First-principles data

At the r²SCAN+rVV10 level, TiZr2S3Cl3 [Pmmn] shows a volume per atom of 21.6 Å³/atom. According to r2SCAN meta-GGA, AlTi2O [P63/mmc] has a volume per atom of 12.8 Å³/atom. According to HSE06 hybrid DFT, WO2 [Pmn21] has a volume per atom of 11.0 Å³/atom. In the lab, WO2 (P21/c) shows a volume of 11.09 Å³/atom (diffraction). At the optB88-vdW level, CuSbI [R-3m] shows a volume per atom of 30.4 Å³/atom. At the HSE06+D3 level, Be4Li2CN2 [P-3m1] shows a volume per atom of 6.5 Å³/atom. At the r2SCAN meta-GGA level, Ga4CoMg [Pmma] shows a volume per atom of 15.7 Å³/atom. At the r²SCAN+D4 level, AlSiS [R-3m] shows a volume per atom of 21.4 Å³/atom. According to r²SCAN+rVV10, ZrAlTe [P4/nmm] has a volume per atom of 22.2 Å³/atom. At the r2SCAN meta-GGA level, Ta2Al2Ac3Sr2LiO15 [R-3c] shows a volume per atom of 12.3 Å³/atom. At the r2SCAN meta-GGA level, AgPd2Ir [R-3m] shows a volume per atom of 15.2 Å³/atom. According to r²SCAN+U, CuBa2O3 [Immm] has a volume per atom of 17.1 Å³/atom. According to r2SCAN meta-GGA, Al2GaScLa4O12 [R-3] has a volume per atom of 11.7 Å³/atom.